CdS (#194), (11-20) face, 11.5 Å film
functional: DFT (PBE)
VBM depth below vacuum: 6.15 eV
experiment: CdS (P63mc): ionisation energy 7.26 eV (photoemission)

Hf3ZrSe5S3, sheet
functional: rev-vdW-DF2
VBM depth below vacuum: 5.96 eV